At the r²SCAN level, orthorhombic Y5Pt2In4 (Pbam) shows a G-modulus of 40 GPa and a Young's modulus of elasticity of 103 GPa.

At the rev-vdW-DF2 level, alpha-TiNI (Pmmn) shows a volume per atom of 20.8 A^3/atom. When TiNI (Pmmn) is measured, the volume is 20.68 Å³/atom (diffraction).

At the r²SCAN level, orthorhombic Ti2Si (Fddd) shows a mean E_vac for a set of vacancies of 3.03 eV.

According to r2SCAN+rVV10, Cs2LiAlAs2 (Ibam) has an indirect exciton binding energy including ionic screening of 0.1361 eV, a lowest exciton binding energy including phonon screening of 0.1361 eV, a radius of the lowest-energy exciton including ionic screening of 5.8 angstrom, a relative reduction in binding energy of the lowest exciton (direct or indirect) due to ionic screening of 34 % and a phonon energy at which the cumulative ionic screening reaches 90% of its total of 39 meV.